Calculated properties

According to PET-OMAD-S (machine-learned potential), Au8S (Immm) (started as Immm) has a volume of 18.2 A^3/atom. According to DFT (PBEsol), ordered Ta$_{0.5}$Nb$_{0.5}$N (Pmmn) has a volume of 10.4 A^3/atom. At the r2SCAN meta-GGA level, GeSi$_{11}$ (Pmm2) shows a volume of 20.3 A^3/atom. At the DFT (PBEsol) level, spinel tin nitride (Fd-3m) shows a volume of 13.1 A^3/atom. At the MACE-MPA-0 (machine-learned potential) level, Ba$_{2}$SrTi$_{3}$O$_{9}$ (P4/mmm) (-0.5% uniaxial deformation along [001]) shows a volume of 12.8 A^3/atom. At the DFT (PBE) level, ZrSiC$_{2}$ (P6$_{3}$mc) shows a volume of 13.4 A^3/atom. According to MACE-MPA-0 (machine-learned potential), LuScNiO$_{4}$ (I4mm) has a volume of 11.4 A^3/atom. Experimentally, unstrained MgO (Fm-3m) has a volume of 9.34 Å³/atom (296 K, diffraction). At the PBE+D3(BJ) level, wurtzite magnesium oxide (+2% biaxial strain parallel to (10-10)) shows a volume of 12.1 A^3/atom. According to MEAM (force field), Fe3Co (Cmmm) (+1.5% uniaxial strain along [010]) has a volume of 11.6 A^3/atom. According to SevenNet-l3i5 (machine-learned potential), ordered HgS$_{0.75}$Te$_{0.25}$ (P-4m2) (Pmm2-ordered) has a volume of 29.3 A^3/atom. According to rev-vdW-DF2, As$_{3}$AlB$_{2}$N$_{6}$ (Amm2) has a volume of 13.6 A^3/atom. When As (R-3m) is measured, the volume is 21.33 Å³/atom (78 K, diffraction). At the optB86b-vdW level, arsenic (As) (Pm-3m) shows a volume of 20.3 A^3/atom. At the DFT (PBE) level, TiNb$_{2}$V$_{3}$Co$_{6}$ (P6$_{3}$mc) shows a volume of 13.1 A^3/atom. According to SevenNet-l3i5 (machine-learned potential), TiMo$_{2}$SiC$_{4}$ (P3m1) (P3m1 chemical order, 40% hetero-pairs) has a volume of 12.4 A^3/atom. Experiment gives unstrained SrNbO3 (Pnma) a volume of 13.07 Å³/atom (diffraction). At the DFT (PBEsol) level, cubic perovskite SrNbO3 (Pm-3m) (-0.75% biaxial strain in the (110) plane) shows a volume of 12.9 A^3/atom. At the PET-OMAD-S (machine-learned potential) level, TaNbCN (P3m1) shows a volume of 11.0 A^3/atom. At the DFT (PBE) level, HfSO$_{5}$ (Pnma) shows a volume of 16.2 A^3/atom. According to MACE-MPA-0 (machine-learned potential), FeNiB2 (Pmn21) (remark: doubtful: it relaxed to a cell whose proportions differ from the given one's by over 8%) has a volume of 7.9 A^3/atom. According to DFT (PBEsol), ThFe4Al8 (I4/mmm) (+0.75% uniaxial strain along [110]) has a volume of 14.6 A^3/atom. At the r2SCAN+rVV10 level, WSn2S3Se3 (P3m1) shows a volume of 22.8 A^3/atom. At the DFT (PBEsol) level, Mg$_{3}$CdZn$_{2}$S$_{6}$ (P3m1) shows a volume of 22.2 A^3/atom. In the lab, unstrained RbSn2P3O12 (R-3) shows a volume of 13.39 Å³/atom (293 K, diffraction). According to PET-MAD-S 1.6 (machine-learned potential), RbSn2P3O12 (R-3) (-0.8% uniaxial strain along [0001]) has a volume of 13.4 A^3/atom. According to DFT (PBEsol), Fe2PtNi (Cmmm) (+3% biaxial strain in the (010) plane) has a volume of 12.6 A^3/atom. At the PET-OMat-S (machine-learned potential) level, Mg$_{2}$Hg$_{4}$S$_{5}$Se (P3m1) shows a volume of 26.3 A^3/atom. According to DFT (PBE), B3As2Sb (Imm2) (Cm order) has a volume of 15.4 A^3/atom. According to GFN1-xTB (tight binding), ordered Hf$_{0.25}$Ti$_{0.75}$O$_{2}$ (C2/m) (+1.5% uniaxial deformation along [001]) has a volume of 9.7 A^3/atom. At the DFT (PBEsol) level, Sc$_{2}$FeO$_{3}$S (P-6m2) (nonmagnetic calculation) shows a volume of 13.5 A^3/atom. According to vdW-DF, Sr2ZrRuO6 (I4/m) has a volume of 13.7 A^3/atom. According to PET-OMAD-S (machine-learned potential), Ag$_{2}$CuIn (P3m1) (at a pressure of 6 GPa) has a volume of 16.2 A^3/atom. At the DFT-LDA level, Zr$_{3}$S$_{4}$Se$_{2}$ (P3m1) shows a volume of 21.9 A^3/atom. According to DFT (PBE), ordered Al$_{0.5}$Ga$_{0.5}$As (P-4m2) (+0.8% biaxial strain parallel to (001)) has a volume of 24.0 A^3/atom. At the DFT (PBE) level, YInAlN$_{3}$ (P3m1) shows a volume of 12.1 A^3/atom.